DFT results

At the HSE level, calcite-type InBO$_{3}$ shows a calculated smallest direct gap of 5.28 eV and a calculated fundamental gap including spin–orbit effects of 4.79 eV. Measurements on InBO3 (R-3c) find a band gap of 5.4 eV (powder).